First-principles data

Q: What does DFT-PBEsol give for tetragonal Ga2 Mg1 Mn1 Ru4 in P4/mmm?
A: The cell volume per atom is 13 Å³/atom.

Q: What does SevenNet-0+D3(BJ) (machine-learned potential) give for orthorhombic Cl1 S1 Y1 in Pmmn?
A: The ΔE_f is -2.3 eV/atom.

Q: What does DFT-PBEsol give for tetragonal Al2 Ni3 Zn1 in P4/mmm?
A: The calculated band-gap energy is 0.0 eV.

Q: What does HISS give for orthorhombic Ba1 Ca2 Sn1 in Cmcm (remark: without LO-TO splitting)?
A: The highest optical phonon frequency at Γ is 180 1/cm.

Task: estimate the AM05 result for stannite Cu2ZnSiTe4 in I-42m (+3% biaxial strain parallel to (110)).
Answer: cell volume per atom 27 Å³/atom

Task: estimate the DFT-PBEsol result for MgZnSe2 in P3m1.
Answer: elastic tensor component C13 37.14 GPa, elastic tensor component C33 96.30 GPa, elastic tensor component C44 15.45 GPa, VRH Poisson's ratio 0.344, aggregate compressional wave velocity V_P 4.363 km/s and transverse elastic wave velocity in the polycrystal 2.127 km/s

Task: estimate the DFT (r2SCAN) result for tetragonal Co1 Mg1 Sn1 in P4/nmm (remark: doubtful).
Answer: elastic tensor component C44 13.43 GPa and VRH Poisson's ratio 0.320

Task: estimate the SevenNet-0 (machine-learned potential) result for rhombohedral Ba1 O3 Sn1 in R-3m.
Answer: K_0 92 GPa
As measured, Ba1 O3 Sn1 (Pm-3m) has a bulk modulus of 145.87 GPa (ceramic, 298 K, 95% dense, derived from measured E and G).

Task: estimate the r2SCAN+rVV10 result for trigonal Pb5 S1 Te5 Zn1 in P3m1.
Answer: cell volume per atom 39 Å³/atom

Q: What does hybrid DFT (HSE06) give for kesterite Ag2ZnSiS4 (-1.5% biaxial strain parallel to (001))?
A: The calculated band-gap energy is 2.9 eV.
In experiments on unstrained Ag2ZnSiS4 (Pc), the optical gap is 3.28 eV (at an unstated temperature, by diffuse reflectance spectroscopy).

Task: estimate the v2-sregTM result for rhombohedral As8 Te3 in R-3m (at 1 gigapascals).
Answer: calculated band-gap energy 0.0 eV

Q: What does DFT (r2SCAN) give for C14H18Br2At2N2 in P-1?
A: The length of lattice vector a is 7.727 Å, the unit-cell edge length b is 8.402 Å, the cell length c is 8.779 Å, the mass density is 2.607 g/cm3, the nearest-neighbor distance averaged over all atoms is 1.298 Å and the minimum first-shell coordination distance d_min of C is 1.082 Å.